ZrAgRbTe₃ (P2₁/m, #11)
functional: HSE06
calculated smallest valence-to-conduction band separation at the same k-point: 0.80 eV
calculated electronic band gap Eg with SOC included: 0.57 eV

Pd₃V (Pm3̄m, #221)
functional: r2SCAN
maximum on-site magnetic moment: 1.86 Bohr magnetons
magnetization: 0.00 T
abs((N_↑ − N_↓)/(N_↑ + N_↓)) at EF: 0.00 %
energy by which FM order is favored over the best competing order: -82 meV per magnetic atom

Nb₂ZrN₄ (Cmcm, #63)
functional: r2SCAN
γ (most stable face and termination, N-rich limit): 1.11 J/m2
Φ (lowest-energy face, lowest-energy termination, N-rich limit): 3.93 eV

V6FeNi (Pm-3)
functional: r2SCAN
bulk modulus B0: 199 GPa

Ti₁₅GaO₃₂ (P4̄m2, #115)
functional: PBEsol
mass per unit volume: 3.97 g/cm³
energy above the convex hull of competing phases: 34 meV/atom
density of states at the Fermi level: 0.30 per eV per atom

AgHC₂O₂ (P2₁/c, #14)
functional: r²SCAN+rVV10
cell volume per atom: 10.6 Å³/atom

Bi2Ga4O9 (Pbam)
functional: PBEsol
magnetic moment per atom: 0.00 μB per atom

ordered Ag₂Cd₀.₇₅Zn₀.₂₅SiTe₂Se₂ (C2, #5)
functional: r²SCAN+rVV10
G-modulus: 14 GPa
elastic modulus: 38 GPa

PdZnF₆ (R3̄, #148)
functional: r²SCAN+rVV10
bulk modulus B0: 52 GPa

BeCoTa₄ (I422, #97), (211) surface plane
functional: the study of adsorption in HSE06+D4 (starting from r²SCAN's structures)
remark: on one of two sides that nearly tie
HSE06+D4 adsorption energy of oxygen: -2.726 eV

IrGe (Pnma, #62)
functional: r2SCAN
mass per unit volume: 14.05 g/cm³
energy above the convex hull of competing phases: -16 meV/atom
crystal binding energy relative to isolated atoms: 5.82 eV atom⁻¹
density of states at the Fermi level: 0.52 per eV per atom

Au₁₆Y₁₅Sb (Fm3̄m, #225), (311) surface plane
functional: r2SCAN
surface energy per unit area: 1.12 J/m2

AgBa (Pnma, #62)
functional: r2SCAN
mass per unit volume: 5.60 g/cm³
energy above the convex hull of competing phases: -21 meV/atom
density of states at the Fermi level: 0.67 per eV per atom
observed: density 5.68 g/cm³ (FeB type, X-ray diffraction)

Au₂NbTa₂ (I4/mmm, #139), (001) surface plane
functional: r2SCAN
surface energy per unit area: 1.73 J/m2

ordered CuIn₀.₅Al₀.₅Te₂ (I4̄, #82), substitutional Tl on the Al site
functional: r²SCAN+rVV10, against HSE06's band edges
EA − EV: 1.51 eV
deepest defect transition level, from the nearer of the VBM and CBM: 0.04 eV

ordered CdTe₀.₂Se₀.₈ (I4̄, #82)
functional: DD-r²SCANH with spin-orbit coupling
calculated Eg: 1.65 eV
observed: CdTe0.2Se0.8 (alloy, P63mc): band gap 1.56 eV (film, optical absorption)

Ta₃₂FeCa₇O₈₈ (C2, #5)
functional: HSE06
calculated Eg: 3.57 eV

Ga₂Mn (P1̄, #2)
functional: r2SCAN
mass per unit volume: 7.09 g/cm³
energy above the convex hull of competing phases: 83 meV/atom
crystal binding energy relative to isolated atoms: 3.06 eV atom⁻¹
density of states at the Fermi level: 0.46 per eV per atom

MnBe₁₅S₁₆ (I4̄3m, #217)
functional: r2SCAN
formation enthalpy: -1.20 eV atom⁻¹

SnNa₄Se₄ (P4̄2₁c, #114)
functional: r2SCAN
mass per unit volume: 3.61 g/cm³
energy above the convex hull of competing phases: -30 meV/atom
crystal binding energy relative to isolated atoms: 3.06 eV atom⁻¹
observed: SnNa4Se4 (tetragonal): density 3.607 g/cm³ (single crystal, calculated from X-ray cell)

Ti₂La₃N₆ (I4/mmm, #139), (114) surface plane
functional: r2SCAN
surface energy per unit area: 1.30 J/m2

Sn₂Bi₂Se₅ (P3̄m1, #164)
functional: vdW-DF-cx
Wulff shape elongation: 1
flatness of the minimum-surface-energy crystal shape: 2.47
largest {hkl} Wulff area fraction: 50 %
mean surface energy of the equilibrium morphology: 0.30 J/m2
nanoparticle formation energy (size 5 nm): -0.331 eV atom⁻¹
sphericity of the equilibrium crystal shape: 0.76

aluminum tantalate (AlTaO₄) (C2/m, #12), substitutional Be on the Al site
functional: the study of a defect (r²SCAN, against HSE06's band edges, with one trapped carrier's self-interaction removed)
energy of formation of the defect with the Fermi energy at the gap centre, in the growth limit that favours it: 1.11 eV

Fe8Co2Si (C2/m), (001) surface
functional: r2SCAN
workfunction: 4.23 eV